Computed values

Formula, Space group, Case, expt., Theory, Remark, E_vac − E_CBM [eV]
BaMnS2(130) slab, "Cmcm, no. 63", "terminated by Mn over BaS, from the bulk band edges", -, r2SCAN+rVV10, -, 2.28
Sr5W3O14(001) slab, "Cc, no. 9", "terminated by Sr over Sr and O, from the bulk band edges", -, HSE, -, 0.76
MgCdTe2(110) slab, "Pmn2_1, no. 31", "terminated by MgCdTe2 over MgCdTe2, from the bulk band edges", -, r2SCAN+rVV10, -, 3.82
Cu2InAlSeS3(100) slab, "P1, no. 1", "terminated by Cu over S and Cu, from the bulk band edges", -, r²SCAN, -, 4.25
Ba2AlSbO6(111) slab, "Fm-3m, no. 225", "terminated by a half layer of Al over BaO3, from the bulk band edges", -, r²SCAN, -, 2.18
C10H12CdN4O4(010) slab, "P-1, no. 2", "terminated by H over C, 2 H and C, from the bulk band edges", -, r2SCAN+rVV10, -, 1.64
InGa3N4(010) slab, "Cm, no. 8", "terminated by InGa3N4 over InGa3N4, from the bulk band edges", -, r²SCAN, -, 4.18
CaSi(PO4)2(11-2) slab, "C2/m, no. 12", "terminated by O over O, from the bulk band edges", -, HSE, -, 1.45
Rb2AgNbS4(010) slab, "Fddd, no. 70", "terminated by 2 S over Rb2AgNb, from the bulk band edges", -, r2SCAN+rVV10, -, 3.17
BaNd2CoS5(001) slab, "I4/mcm, no. 140", "terminated by a half layer of S over BaCo, from the bulk band edges", -, r²SCAN, 4f levels left out, 4.98
LaCuW2O8(10-1) slab, "P-1, no. 2", "terminated by O over O, from the bulk band edges", -, r²SCAN, -, 4.01
bismuthinite (Bi2S3), Pnma, "(100) surface, ending in S over Bi, from the bulk band edges", -, r2SCAN+rVV10, -, 4.17
LiMgInMo3O12(01-1) slab, "P-1, no. 2", "terminated by 3 O over 2 O and LiMgInO, from the bulk band edges", -, HSE, -, 3.52
SrNi2Fe(PO4)3(010) slab, "Imma, no. 74", "terminated by a half layer of O over a half layer of SrPO2, a half layer of O and NiO2, from the bulk band edges", -, r2SCAN+U, -, 5.20
ZnTe, P6422, "(10-10) surface, ending in half a plane of Zn2Te2 over ZnTe, from the bulk band edges", ZnTe (F-43m): electron affinity 3.53 eV, HSE, -, 3.91
Mg2Ta2O7(001) slab, "P-1, no. 2", "terminated by O over O and Ta, from the bulk band edges", -, r²SCAN, -, 3.66
Cu(IO3)2, P21, "(10-1) surface, ending in O (out of IO) over O, I (out of IO) and IO, from the bulk band edges", -, HSE, -, 4.22
TiO(SO4)·H2O, P212121, "(010) surface, ending in O over Ti, O, O, O, OSH2, O, O, OSH2, O, O, O, Ti, O, O, Ti, O, O, O and OSH2, from the bulk band edges", -, HSE, -, 5.53
half-Heusler TiCoAs(111) slab, -, "terminated by As over Co, from the bulk band edges", -, HSE, -, 3.93
Ca2ZrS4(010) slab, "Pbam, no. 55", "terminated by Ca over S, from the bulk band edges", -, HSE, -, 3.82
Hf3GeO8, P-43m, "(100) surface, ending in 2 O over HfGe, from the bulk band edges", -, HSE, -, 2.62
Sr6NbO8, Fm-3m, "(110) surface, ending in half a plane of Sr over 2 O, from the bulk band edges", -, HSE, -, 1.80
uranyl iodate(011) slab, "P2_1/c, no. 14", "terminated by I over O, from the bulk band edges", -, HSE, -, 3.69
BiSbSe3(102) slab, "Pnma, no. 62", "terminated by Se over Bi, from the bulk band edges", -, HSE, -, 4.11